Computed values

1. InGaAs2 [P3m1], Sn substituting for As (next to 1 Ga and 3 In), 1 in 18: DFT-HSE06 largest single-site spin moment (m_max) 0.226 Bohr magnetons
2. lithium tantalum niobium oxide (Li₂TaNbO₆) [R3, #146], V_Nb[0], relative to the pure elements, supercell of 40 atoms: DFT-PBE (remark: doubtful: it includes the strain energy of another functional's geometry) defect formation enthalpy ΔHf 17.11 eV
3. TiWGe₂Si₂ [F222, #22], (110) facet, thickness t = 8.2 Å: rev-vdW-DF2 (remark: doubtful: it includes the strain energy of another functional's geometry) surface energy 1.95 J m-2
4. MnFe₂Co intermetallic [P4mm, #99], Ti_Mn, with 12.5% titanium: DFT-PBEsol unit cell dimension a 2.796 Å, c lattice constant 5.623 Å, average bond length at the dopant site (8 nearest neighbors) 2.459 Å, atomic volume change ΔΩ/Ω0 0.976 %
5. BiSb₃Se₃Te₃ [Cm, #8], Br_Se (next to 6 Sb), substitution level 1/9: HSEsol (remark: doubtful) net spin magnetisation per cell 0.499 Bohr magnetons, largest single-site spin moment (m_max) 0.044 Bohr magnetons
6. InGaNAs [P3m1], (11-20) surface, 7.5 Å film: PET-MAD-S 1.6 (machine-learned potential) surface energy 0.56 J m-2
7. CdZn₂S₂Se [I-4m2, #119], (100) facet, thickness t = 5.9 Å: DFT-r2SCAN ionization potential 5.94 eV
8. CaRuO3 [I4/mcm]: MACE-MPA-0 (machine-learned potential) formation enthalpy -1.91 eV/atom
9. ordered Sc₀.₇₅Ga₀.₂₅N [R-3m, #166], S_N (next to 3 Ga and 3 Sc), substitution level 1/16: DFT-PBE calculated largest spacing between adjacent energy levels near the Fermi level 0.513 eV, calculated energy of the lowest unoccupied state relative to the highest occupied state 0.000 eV
10. orthorhombic CsPbBr3 [Pnma], (010) surface, 7.0 Å film: DFT-PBE ionization potential 6.24 eV; vs experiment: CsPbBr3 (Pnma): ionisation energy = 5.8 eV (film)
11. CsCl-type CsH [Pm-3m, #221], (110) facet, thickness t = 10.9 Å: DFT-PBE calculated energy band gap 2.08 eV; vs experiment: CsH (Fm-3m): band gap = 4.4 eV (at zero pressure)
12. lithium manganese cobalt phosphide (Li₂MnCoP₂) [P-4m2, #115], Zn_Co, substitution level 1/8: DFT-PBE unit cell dimension a 3.708 Å, c lattice constant 5.917 Å, average bond length at the dopant site (4 nearest neighbors) 2.393 Å, atomic volume change ΔΩ/Ω0 0.688 %
13. Ga2Al3Sb5 [C2], (100) surface, 4.9 Å film: r2SCAN+rVV10 (remark: doubtful: it includes the strain energy of another functional's geometry) surface energy 1.04 J m-2
14. AuAl, (001) film, about 12 Å thick: DFT-PBEsol unit cell dimension a 3.526 Å, unit-cell parameter b 6.182 Å, average nearest-neighbor distance 2.571 Å, height difference Δz between the highest and lowest atoms 10.90 Å
15. Mg2AsCl [R3m], (11-20) surface, 10.9 Å film: DFT-HSE06 E_vac − E_CBM 3.47 eV
16. tantalum telluride (TaTe₄) [P4/mcc, #124], (100) facet, thickness t = 13.3 Å: DFT-PBE work function 4.82 eV